CuGaSeTe (Cc, monoclinic), (010) surface, 4.2 Å film; RPBE; calculated bandgap energy 1.6 eV [experimental value: CuGaSeTe (I-42d): band gap 1.4 eV (film, optical transmittance and reflectance)]
AlCu (C2/m, monoclinic), (100) surface, 7.6 Å film; r²SCAN+D3(BJ); calculated bandgap energy 0.0 eV [experimental value: bulk AlCu (body-centered orthorhombic): band gap 0 eV (metallic, no gap)]
MnNiAs (F-43m), (110) surface, 10.0 Å film; PBE; calculated bandgap energy 0.0 eV
VNbO5 (P2/m); LAK; calculated bandgap energy 1.4 eV
quartz (silica) (P3221, trigonal); GW (G₀W₀@PBE); calculated bandgap energy 8.7 eV [experimental value: band gap 9.0 eV (quartz, approximate)]
CsCl-type LaZn (Pm-3m, cubic); r2SCAN; calculated bandgap energy 0.0 eV [experimental value: band gap 0 eV (B2, a metal, no gap)]
PbCdBr4 (P2/m, monoclinic); GLLB-SC; calculated bandgap energy 4.2 eV
HfMoN2 (P-6m2, hexagonal), (11-20) surface, 4.5 Å film; PBE; calculated bandgap energy 0.0 eV
In2Sb2Se3Te3 (Cm), sheet, 2 layers; HSE06@PBE; calculated bandgap energy 0.7 eV
In2SbI (P63mc, hexagonal), sheet, 3 layers; r2SCAN (remark: doubtful: the gap is so narrow that the bands may be crossed or inverted); calculated bandgap energy 0.1 eV
ZrTiO4 (P2/c), (001) surface, 12.7 Å film; HSE06; calculated bandgap energy 3.8 eV [experimental value: bulk ZrTiO4 (alloy, Pbcn): band gap 3.65 eV (diffuse reflectance at room temperature)]
rock-salt barium oxide; PBEsol+SOC; calculated bandgap energy 2.0 eV [experimental value: band gap 3.9 eV]